Compound & Space group & Functional & Remark & Formation energy [eV per atom] & expt. \\
\hline
zinc-blende BeS & F-43m & rVV10 & - & -1.1 & formation enthalpy -55.8 kcal/mol (298 K) \\
ThRh3 & Pm-3m & HSE06+D3 & - & -0.9 & formation enthalpy -241 kJ/mol, or -0.625 eV/atom (high-temperature direct synthesis calorimetry) \\
CaMn2O4 & No. 57 & RPBE & - & -2.0 & - \\
BaB6 & No. 221 & DFT-PBEsol & - & -0.4 & formation enthalpy -79.6 kcal/mol (298 K) \\
Ni2B & No. 140 & r2SCAN+rVV10 & - & -0.3 & formation enthalpy -0.22 eV/atom (tetragonal, 298 K) \\
Bi2O2Se & No. 139 & optB86b-vdW & - & -1.1 & formation enthalpy -438 kJ/mol (give or take 0.035, at 298 K, from decomposition pressures) \\
BiTeCl & P63mc & DFT (LDA) & - & -0.7 & formation enthalpy -165.2 kJ/mol (298 K, from decomposition vapour pressure data) \\
Co2TiGa & Fm-3m & PBE+D3 & - & -0.6 & formation enthalpy -0.5617 eV/atom (powder, 298 K, high-temperature direct synthesis calorimetry) \\
Pb4(BO3)2(SO4) & P21/c & r2SCAN+rVV10 & - & -1.8 & - \\
L12 YPt3 & No. 221 & r2SCAN+D4 & - & -1.1 & formation enthalpy -347.6 kJ/mol, or -0.9007 eV/atom (direct synthesis calorimetry) \\
Nd3Ga3Ge2O10S3 & No. 190 & optB88-vdW & - & -2.3 & - \\
pyrophanite (MnTiO3) & - & revPBE & - & -2.3 & formation enthalpy -1360.1 kJ/mol (pyrophanite, 298.15 K) \\
BaZnF4 & No. 36 & vdW-DF2 & - & -3.4 & - \\
PbF2 & Fm-3m & r2SCAN+D3 & - & -2.6 & formation enthalpy -675.99 kJ/mol (β, 298.15 K) \\
TlAsSe2 & No. 14 & HSE06, corrected for spin-orbit coupling & it relaxed far from the starting structure & -0.2 & - \\
CsTmZnTe3 & No. 63 & RPBE & - & -1.1 & - \\